Within r2SCAN, CuGaO3SSr2 in P4/nmm is found to have a high-frequency dielectric constant ε∞ of 4.88, a lattice contribution to the permittivity ε_latt of 10.2, a refraction index of 2.21, a birefringence of 0.108, a sub-bandgap reflectance of 0.142 and an electronic part of the polarisability (αel) of 15.8 Å³ per formula unit. Within r²SCAN and r²SCAN+rVV10, Ba2SSe in R-3m is found to have a high-frequency dielectric constant ε∞ of 4.61, a lattice contribution to the permittivity ε_latt of 7.67, a refraction index of 2.15, a birefringence of 0.002, a sub-bandgap reflectance of 0.133 and an electronic part of the polarisability (αel) of 17.9 Å³ per formula unit. Within HSE06, lanthanum orthotantalate in Pbca is found to have a high-frequency dielectric constant ε∞ of 4.35, a refraction index of 2.09, a birefringence of 0.063, a sub-bandgap reflectance of 0.124 and an electronic part of the polarisability (αel) of 10.5 Å³ per formula unit. Experimentally, LaTaO4 (monoclinic P21/c) has an electronic permittivity of 4.63 (ceramic, 300 K, infrared reflectivity fit). Within HSE06, Na2GeO3 in Cmc21 is found to have a high-frequency dielectric constant ε∞ of 2.48, a refraction index of 1.57, a birefringence of 0.019, a sub-bandgap reflectance of 0.050 and an electronic part of the polarisability (αel) of 6.50 Å³ per formula unit. Measurements on it find a refractive index of 1.59 (orthorhombic, at 589 nm, single value).